Calculated properties

Within PET-OMAD-S (machine-learned potential), anti-NiAs-type NbN (-1% uniaxial deformation along [0001]) is found to have a volume of 10.4 Å³ per atom. Experimentally, unstrained NbN (P63/mmc) has a volume of 10.55 Å³/atom (diffraction).
Within HSE06@PBE, Ba3ZrHf2O9 (space group P4/mmm) (+1.5% uniaxial strain along [001]) is found to have a calculated band gap of 5.22 eV.
Within optB88-vdW, TaMoS₄ (tantalum molybdenum sulfide) (space group P6̄m2) is found to have a density of states within about 0.2 eV of the Fermi level of 0.396 states/eV per atom.
Within GGA-PBEsol, Hf₃SnO₈ (hafnium tin oxide) (space group Cmmm) (remark: doubtful) is found to have a hole mass (harmonic mean over directions) of 0.822 m_e.
SrRuO3 (space group Imma) was studied in GGA-PBE, where its density of states within about 0.2 eV of the Fermi level equals 0.390 states/eV per atom, its spin polarisation near the Fermi level equals -52.37 %, its largest spin moment on one atom equals 1.360 μB and its energy relative to the I4/mcm structure equals -5.18 meV/atom. In the lab, SrRuO3 (Pnma) shows an ordered moment of 1.4 μB (for Ru, neutron powder diffraction).
Ni4SiGe3 (space group Pm) (+3% biaxial strain in the (010) plane, other dimensions held) was studied in MACE-MPA-0 (machine-learned potential), where its energy relative to the unstrained cell equals 20.80 meV/atom and its mean in-plane stress, positive in tension equals 7.789 GPa.
Within GGA-PBE, PbHg₃SeTe₃ (space group P4/mmm) (under an applied pressure of 1.5 GPa) (remark: doubtful) is found to have a density of states within about 0.2 eV of the Fermi level of 0.412 states/eV per atom.
Within GGA-PBEsol, α′-Ag₃In (space group Pm3̄m) is found to have a mean Fermi velocity of 12.21 10⁵ m/s, a shear modulus (Hill average) of 26.93 GPa, a Young's modulus (Hill average) of 74.35 GPa, an elastic constant C11 of 119.5 GPa, an elastic constant C12 of 95.50 GPa and an elastic constant C44 of 45.88 GPa. As measured, Ag3In (alloy, P63/mmc) has a Young's modulus of 82.3 GPa (303 K, nanoindentation).
AlB3N3P (space group Pmm2) was studied in GFN1-xTB (tight binding) (remark: without LO-TO splitting), where its top optical phonon equals 1194 cm⁻¹.
cubic double perovskite Sr₂CrReO₆ (+1% biaxial strain in (001), no Poisson relaxation) was studied in GGA-PBE (remark: doubtful), where its mean distance to the nearest neighbour equals 2.140 Å, its shortest distance from Sr to its first shell of neighbours equals 2.797 Å and its longest distance from Sr to its first shell of neighbours equals 2.810 Å.
cubic CsO₄Cl (space group F4̄3m) (+2.4% (111) biaxial strain) was studied in revPBE, where its lowest optical phonon at the zone centre (negative if imaginary) equals 22.33 cm⁻¹.
Within r2SCAN meta-GGA, NaAsNBr (space group R3m) is found to have an energy of formation of -0.24 eV per atom.
Within GGA-PBEsol, MgHgSe2 (space group R3m) (-1% biaxial strain in the (10-10) plane) is found to have a volume of 27.9 Å³ per atom.
In5Ga3P3Sb5 (space group Pm) (+2.4% biaxial strain in the (100) plane) was studied in GGA-PBEsol, where its energy relative to the unstrained cell equals 8.149 meV/atom and its mean in-plane stress, positive in tension equals 1.928 GPa.
WSSe (space group Cm) (-1.5% uniaxial strain along [010]) was studied in PBE+D3(BJ), where its mean electron mass equals 0.49 electron masses.
Within PET-OMat-S (machine-learned potential), Al₂PSb (space group R3m) (lattice parameters set to Al₂AsSb values) is found to have a lowest optical phonon at the zone centre (negative if imaginary) of 74.66 cm⁻¹.
Within GGA-PBE, Ti₄ZrN₅ (titanium zirconium nitride) (space group Immm) is found to have a density of states within about 0.2 eV of the Fermi level of 0.418 states/eV per atom.
PbZnS2 (space group R-3m) was studied in SevenNet-l3i5 (machine-learned potential), where its volume equals 21.4 Å³ per atom.
In₂GeSiO₇ (space group Cm) was studied in SCAN, where its calculated band gap equals 3.07 eV.
Within PET-OMAD-S (machine-learned potential), GeSi₅N₈ (space group F4̄3m) is found to have a volume of 8.5 Å³ per atom.
AlB₃N₂Sb₂ (space group P3m1) was studied in SevenNet-0 (machine-learned potential), where its energy of formation equals 0.15 eV per atom.
Within r2SCAN meta-GGA, alpha-SnSe (+2.25% uniaxial deformation along [010]) (remark: doubtful) is found to have a hole mass (harmonic mean over directions) of 0.251 m_e. In the lab, unstrained SnSe (orthorhombic Pnma (layered, black-phosphorus-like)) shows a hole mass of 0.2 m_e (Shubnikov-de Haas oscillations).
In₅N₂Sb₃ (space group R3m) was studied in PET-OMat-S (machine-learned potential) (remark: without LO-TO splitting), where its top optical phonon equals 486 cm⁻¹.
Within GGA-PBEsol, α-TeO2 (space group P41212) (+3% biaxial strain in the (100) plane, other dimensions held) (remark: doubtful) is found to have a hole mass (harmonic mean over directions) of 3.836 m_e.
MgZnO2 (space group Cmmm) was studied in GGA-PBE, where its longest distance from O to its first shell of neighbours equals 2.032 Å.
Within PET-OMat-S (machine-learned potential), FePtSi₄ (iron platinum silicide) (space group R3̄m) (remark: without LO-TO splitting) is found to have a top optical phonon of 369 cm⁻¹.
Within PET-MAD-S 1.6 (machine-learned potential), GeAs₂S₂Te₂ (space group Cm) (under an applied pressure of 4 GPa) is found to have a volume of 24.1 Å³ per atom.
Within GGA-PBEsol, mikasaite (Fe₂S₃O₁₂) (+1% (0001) biaxial strain) is found to have a net moment of 0.59 μB per atom.
Within revTPSS, Ga₃AlN₄ (gallium aluminum nitride) (space group P3m1) (-2.25% uniaxial deformation along [0001]) is found to have a calculated smallest direct gap of 2.142 eV. Experiment gives Ga3AlN4 (alloy, P63mc) a band gap of 3.95 eV (film, 106 nm, 300 K, spectroscopic ellipsometry).
BVO4 (space group I-4) (+1.6% uniaxial strain along [110]) was studied in r2SCAN meta-GGA, where its hole mass (harmonic mean over directions) equals 2.174 m_e.
WNbO₄ (tungsten niobium oxide) (space group P6̄m2) was studied in PBE+D3(BJ), where its energy of formation equals -2.04 eV per atom.
the Mo-Ru compound Mo₃Ru₅ (space group Pmm2) (-3% (001) biaxial strain) was studied in GGA-PBE, where its calculated band gap equals 0.00 eV.